First-principles data

Crystal	Symmetry	Case	Method	Remark	Result	measured
Sb10Te3	#166	+1.5% biaxial strain in the (0001) plane	DFT (PBEsol)	-	density of states within about 0.4 eV of the Fermi level 0.210 states/eV per atom; energy relative to the unstrained cell 3.492 meV/atom; mean in-plane stress, positive in tension 1.247 GPa	-
ZrWNi	Imma	no spin	DFT (PBE)	-	lattice constant a 5.099 Å; lattice constant b 5.159 Å; lattice constant c 7.521 Å; density 11.21 g/cm³; mean distance to the nearest neighbour 2.710 Å	-
B2 MnPt	#221	-	DFT (PBE)	not the ground state	volume 15 Å³ per atom	MnPt (P4/mmm): volume 14.66 Å³/atom (diffraction)
Ni2HfTiO6	R3	+0.8% biaxial strain in the (0001) plane	r2SCAN meta-GGA	-	net magnetic moment 0.4 μB per atom	-
tin phosphide (SnP3)	#166	-	DFT (PBEsol)	-	lowest optical phonon at the zone centre (negative if imaginary) 65.91 cm⁻¹	-
In2VPO8	Amm2	-	r2SCAN meta-GGA	-	longest distance from In to its first shell of neighbours 2.255 Å	-
AuAlC2O6	R-3	-	DFT-LDA	doubtful	mean electron effective mass 0.97 electron masses	-
Ge5N8Si	#166	-1% biaxial strain in the (10-10) plane	DFT (PBEsol)	-	lattice constant c 13.96 Å; density 6.276 g/cm³; mean distance to the nearest neighbour 1.895 Å; shortest distance from Ge to its first shell of neighbours 1.855 Å; longest distance from Ge to its first shell of neighbours 1.990 Å; strain normal to the (10-10) plane 0.471 %	-
Al2As4Ga3Sb	#160	-0.8% biaxial strain in the (0001) plane	DFT (PBEsol)	-	energy relative to the unstrained cell 1.460 meV/atom; mean in-plane stress, positive in tension -1.161 GPa	-
NaFeO2	C2/m	-1% biaxial strain in the (001) plane	PBEsol+U	-	largest spin moment on one atom 4.129 μB	unstrained NaFeO2 (β, Pna21): ordered moment 4.2 μB (for Fe, 290 K)
rubidium cadmium hafnium sulfide (Rb2CdHfS4)	#187	-	PET-OMat-S (machine-learned potential)	-	lowest optical phonon at the zone centre (negative if imaginary) 19.58 cm⁻¹	-
indium gallium aluminum nitride (In2GaAlN4)	#156	P3m1 order with 10% unlike pairs	r2SCAN meta-GGA	doubtful: it includes the strain energy of another functional's geometry	energy relative to the P3m1 order with 20% unlike pairs -4.442 meV/atom	-
AsGaInP	#160	-1.5% uniaxial strain along [11-20]	MACE-MPA-0 (machine-learned potential)	-	energy relative to the unstrained cell 1.397 meV/atom; uniaxial stress, positive in tension -1.195 GPa	-
strontium titanium ruthenium oxide (Sr2TiRuO6)	#123	on the lattice of Ba2TiRuO6	DFT (PBEsol)	-	density of states within about 0.2 eV of the Fermi level 0.382 states/eV per atom; largest spin moment on one atom 0.068 μB	-
hexagonal GaP	-	-	revPBE	-	volume 21 Å³ per atom	GaP (F-43m): volume 20.24 Å³/atom (diffraction)
AsNb2P	#44	-1% uniaxial strain along [100]	DFT-LDA	doubtful	density of states within about 0.2 eV of the Fermi level 0.190 states/eV per atom	-
CsKF2	R-3m	-	DFT-LDA	doubtful	mean electron effective mass 0.42 electron masses	-
InS	R3m	-	PBE+D4	-	volume 26 Å³ per atom	InS (Pnnm): volume 23.29 Å³/atom (diffraction)
barium manganese oxide (BaMnO3)	#186	-0.75% biaxial strain in the (0001) plane	DFT (PBEsol)	-	volume 13 Å³ per atom	unstrained BaMnO3 (P63/mmc): volume 13.54 Å³/atom (diffraction)
Ga2Se2Te2Zn	#5	-	DFT (PBEsol)	-	density 5.494 g/cm³; mean distance to the nearest neighbour 2.497 Å; lattice constant a 8.025 Å; lattice constant b 11.22 Å; lattice constant c 5.751 Å; β of the conventional cell 133.8 °	-
barium strontium titanium oxide (BaSrTi2O6)	#38	-	DFT (PBEsol)	-	theoretical band gap 2.0 eV	Ba0.5Sr0.5TiO3 (alloy, Pm-3m): optical gap 3.2 eV (film, spin-coated at 8000 rpm on Si(100), annealed 850 C, reflectance Tauc plot)
calcium magnesium lead germanide (Ca2MgPbGe2)	#115	+1.2% biaxial strain in the (110) plane	MACE-MPA-0 (machine-learned potential)	-	volume 29 Å³ per atom	-
intermetallic Ta2PtCu	#123	-	SevenNet-l3i5 (machine-learned potential)	-	elastic constant C44 56.85 GPa; Poisson's ratio (Hill average) 0.411	-
Cu3PAs	P-6m2	at 4 GPa	DFT (PBE)	-	volume 17 Å³ per atom	-
Ti3Nb3Al2C4	P3m1	-2% uniaxial strain along [11-20]	PET-MAD-S 1.6 (machine-learned potential)	-	volume 13 Å³ per atom	-
calcium titanium oxide (CaTiO3)	#62	on the lattice of CaMnO3	r2SCAN meta-GGA	-	mean distance to the nearest neighbour 1.986 Å; mean distance from the Ti site to its 6 nearest neighbours 1.916 Å	-
lead germanide (PbGe7)	#25	-	GFN1-xTB (tight binding)	-	shear modulus (Hill average) 20.05 GPa; Young's modulus (Hill average) 54.02 GPa	-
CNZr2	#123	-	DFT (PBE)	-	volume 13 Å³ per atom	-
gallium aluminum phosphide (Ga2AlP3)	#156	-	DFT (PBE)	-	lattice constant a 3.893 Å; lattice constant c 9.533 Å; density 3.442 g/cm³; mean distance to the nearest neighbour 2.382 Å; shortest distance from Ga to its first shell of neighbours 2.382 Å; longest distance from Ga to its first shell of neighbours 2.390 Å	-
beta-AlCo	-	-	DFT (PBEsol)	-	volume 11 Å³ per atom	-
alpha-PbF2	Pnma	-	DFT (PBE)	-	lowest optical phonon at the zone centre (negative if imaginary) 24.48 cm⁻¹; mean electronic relative permittivity 3.486; long-wavelength refractive index (mean over directions) 1.867	refractive index 1.847 (at 589 nm, cation coordination 9, mean if anisotropic); PbF2 (phase not stated): electronic permittivity 3.08
iron tungsten molybdenum oxide (Fe2WMoO8)	#3	+0.8% biaxial strain in the (010) plane	PET-OMat-S (machine-learned potential)	-	energy relative to the unstrained cell 0.948 meV/atom; mean in-plane stress, positive in tension 1.628 GPa	-